Calculated properties

Calculations on TiHf2NbO8 (space group Cmm2) with DFT (PBEsol) yield a cell volume per atom of 11.7 Å^3/atom.
Experimentally, PbTiO3 (P4mm) has a volume of 12.67 Å³/atom (158 K, diffraction). Calculations on cubic PbTiO3 (space group Pm-3m, #221) with RPBE yield a cell volume per atom of 12.8 Å^3/atom.
Calculations on orthorhombic SrHfO3 (space group Amm2, #38) with DFT (PBE) (remark: doubtful) yield a cell volume per atom of 14.1 Å^3/atom.
With DFT (PBEsol), we obtain for monoclinic Al2TaSbO8 (space group Cm, #8) a cell volume per atom of 11.8 Å^3/atom.
With DFT (r2SCAN), we obtain for trigonal CdMgSSe (space group P3m1, #156) (at 4 GPa) a cell volume per atom of 24.1 Å^3/atom.
With DFT (PBE), we obtain for tetragonal WSe3 (space group P4/nmm, #129) (remark: doubtful) a cell volume per atom of 38.1 Å^3/atom.
With DFT (PBE), we obtain for Al3PAsSb (space group P3m1) (+1% uniaxial strain along [11-20]) a cell volume per atom of 24.8 Å^3/atom.
Calculations on tetragonal LiInO2 (uniaxial strain ∥ [001]: -1%) with DFT (PBEsol) yield a cell volume per atom of 10.8 Å^3/atom.
Experimentally, unstrained Ta (Im-3m) has a volume of 18.06 Å³/atom (diffraction). Calculations on Ta (space group Im-3m) (+1% biaxial strain in the (001) plane) with DFT (PBEsol) yield a cell volume per atom of 17.8 Å^3/atom.
With DFT (PBEsol), we obtain for ScNbAs2 (space group P-6m2) (at 7.5 GPa) a cell volume per atom of 17.6 Å^3/atom.
With PET-OMat-S (machine-learned potential), we obtain for rhombohedral GaB3SbN3 (space group R3m, #160) a cell volume per atom of 15.5 Å^3/atom.
Calculations on rhombohedral Bi2FeAlO6 (space group R3, #146) with DFT (r2SCAN) (remark: not the ground state) yield a cell volume per atom of 11.8 Å^3/atom.
With DFT (PBEsol), we obtain for tetragonal Pb2CuIn (space group P4/mmm, #123) a cell volume per atom of 24.0 Å^3/atom.
With PBE+D3(BJ), we obtain for BiSbS3 (space group C2) (+3.6% biaxial strain in the (100) plane) (remark: doubtful: it relaxed to a cell whose proportions differ from the given one's by over 8%) a cell volume per atom of 25.4 Å^3/atom.
With PET-OMAD-S (machine-learned potential), we obtain for monoclinic Ga2Al2GeO8 (space group C2/m, #12) (at 6 GPa) a cell volume per atom of 9.9 Å^3/atom.
Calculations on trigonal SnSSe (space group P3m1, #156) with rev-vdW-DF2 yield a cell volume per atom of 24.6 Å^3/atom.
Experiment gives unstrained InSb (F-43m) a volume of 33.85 Å³/atom (diffraction). Calculations on β-tin-type InSb (+0.5% biaxial strain parallel to (001)) with PET-OMAD-S (machine-learned potential) yield a cell volume per atom of 26.9 Å^3/atom.
Calculations on Hf3Co4Ni2Si6 (space group Fmmm) with PET-OMat-S (machine-learned potential) yield a cell volume per atom of 13.4 Å^3/atom.
Calculations on tetragonal Zr3HfO8 (space group P-4m2, #115) (+1.5% biaxial strain parallel to (001)) with DFT (PBEsol) yield a cell volume per atom of 11.3 Å^3/atom.
Calculations on SiGeO4 (space group Pnc2) with SevenNet-0 (machine-learned potential) yield a cell volume per atom of 8.6 Å^3/atom.
With SevenNet-0 (machine-learned potential), we obtain for trigonal MgZnAsF (space group P3m1, #156) a cell volume per atom of 22.3 Å^3/atom.
With revPBE+D3(BJ), we obtain for cubic Ba2AgSb (space group Fm-3m, #225) a cell volume per atom of 34.1 Å^3/atom.
Calculations on hexagonal Au2HgPb (space group P-6m2, #187) (at 0.5 GPa) with DFT (LDA) yield a cell volume per atom of 22.7 Å^3/atom.
With DFT (PBEsol), we obtain for Al5Sb4As (space group I-4) a cell volume per atom of 27.8 Å^3/atom.
Calculations on Na2LiS3 (space group Amm2) (+1% biaxial strain in the (001) plane) with SevenNet-l3i5 (machine-learned potential) yield a cell volume per atom of 21.5 Å^3/atom.
Calculations on AuScF4 (space group Cmmm) with MACE-MPA-0+D3(BJ) (machine-learned potential) yield a cell volume per atom of 17.3 Å^3/atom.
In the lab, unstrained PbO (P4/nmm) shows a volume of 19.64 Å³/atom (2 K, diffraction). With rev-vdW-DF2, we obtain for α-PbO (space group P4/nmm) (-0.5% biaxial strain in the (001) plane) a cell volume per atom of 20.4 Å^3/atom.
Calculations on tetragonal WMoO6 (space group P4/mmm, #123) (at 10 GPa) with SevenNet-0 (machine-learned potential) yield a cell volume per atom of 13.7 Å^3/atom.
Calculations on trigonal TiAl2NbCo8 (space group P3m1, #156) with DFT (PBEsol) yield a cell volume per atom of 11.7 Å^3/atom.
Calculations on rhombohedral Pb2ZrTiO6 (space group R3m, #160) with BLYP yield a cell volume per atom of 14.4 Å^3/atom.
With PET-OMat-S (machine-learned potential), we obtain for orthorhombic Cs3RbCl4 (space group Cmmm, #65) a cell volume per atom of 36.0 Å^3/atom.
Calculations on monoclinic Ni4GeSi3 (space group Pm, #6) with GFN1-xTB (tight binding) (remark: doubtful: it relaxed to a cell whose proportions differ from the given one's by over 8%) yield a cell volume per atom of 13.8 Å^3/atom.